{"compound": "zircon-type ZrSiO4", "method": "revPBE", "low-frequency dielectric constant": 14.3, "experimental value": "static permittivity 12 (tetragonal)"}
{"compound": "Fe2MnGa", "space_group": "Fm-3m", "method": "BLYP", "average volume per atom [Å³ per atom]": 12.0}
{"compound": "plattnerite (PbO2)", "method": "r²SCAN0", "lattice parameter along the a axis [angstrom]": 4.926, "cell parameter along the c axis [angstrom]": 3.346, "experimental value": "a = 4.957, c = 3.387 Å (diffraction)"}
{"compound": "ZnAl2O4 spinel", "space_group": "Fd-3m", "method": "PBE0", "theoretical min. direct gap [eV]": 6.72}